First-principles data

## GeSi₂O₆ (C2), +1% isotropic strain within the (001) plane
DFT (PBEsol) results
volume: 13.3 Å^3/atom

## Rh2O3 (R-3c), +1.6% biaxial strain in the (0001) plane, other dimensions held
DFT (PBE) results
average distance from each atom to its closest neighbor: 2.078 Å
minimum first-shell distance around O: 2.078 Å
largest O–ligand distance in the first coordination shell: 2.099 Å

## SnO₂ (Pna2₁)
HSE06@PBE results
calculated smallest direct gap: 3.700 eV
expt.: SnO2 (rutile, P42/mnm): band gap = 3.5 eV

## α-cristobalite SiO₂ (P4₃2₁2), -2% uniaxial strain parallel to [110]
PBE0@PBE results
calculated smallest direct gap: 8.065 eV
expt.: unstrained SiO2 (P42/mnm): optical gap = 8.75 eV (single crystal, 290 K, optical absorption threshold)

## C15 TaV2 (Fd-3m), -1.6% uniaxial strain along [111]
DFT (PBEsol) results
electronic density of states near the Fermi level (within about 0.2 eV): 1.263 states/eV per atom
energy relative to the unstrained structure: 0.948 meV per atom
uniaxial stress (+ tensile, − compressive): -1.722 GPa

## orthorhombic SrF₂, +1.2% [001]/[010] shear strain
revPBE+D3(BJ) results
calculated E_gap: 7.21 eV

## Li₂TaNbO₆ (R3), -1.5% biaxial (0001) strain at constant perpendicular cell length
DFT (PBEsol) results
remark: doubtful
electron band mass: 3.92 m_0

## Fe7Sn4 (P-6m2)
DFT-LDA results
electronic density of states near the Fermi level (within about 0.4 eV): 1.082 states/eV per atom
degree of spin polarisation around EF: -48.33 %
largest atomic spin magnetic moment: 2.369 μB

## Li₂HfMoO₆ (C2)
DFT (PBE) results
remark: doubtful
electron band mass: 4.06 m_0

## InSe, sheet
DFT (PBE) results
remark: without LO-TO splitting
highest phonon wavenumber at q = 0 (without LO–TO splitting): 216 1/cm

## SnZnO₂ (Imma)
DFT-LDA results
volume: 16.1 Å^3/atom

## InAlPAs (P3m1), +0.5% isotropic strain within the (0001) plane
DFT (PBEsol) results
remark: doubtful
ε∞ (isotropic average): 10.22

## W5Ni (Cmmm), at 7.5 GPa
DFT (PBE) results
electronic density of states near the Fermi level (within about 0.2 eV): 0.796 states/eV per atom

## hcp Fe, +2.25% biaxial (10-10) strain at constant perpendicular cell length
DFT (PBE) results
remark: doubtful
average distance from each atom to its closest neighbor: 2.446 Å
minimum first-shell distance around Fe: 2.446 Å
largest Fe–ligand distance in the first coordination shell: 2.514 Å

## CdIn₂SiO₆ (P4/mmm), 16 GPa
DFT-LDA results
volume: 10.5 Å^3/atom

## RbLuSbI (R3m), 4 GPa
DFT (PBE) results
volume: 34.2 Å^3/atom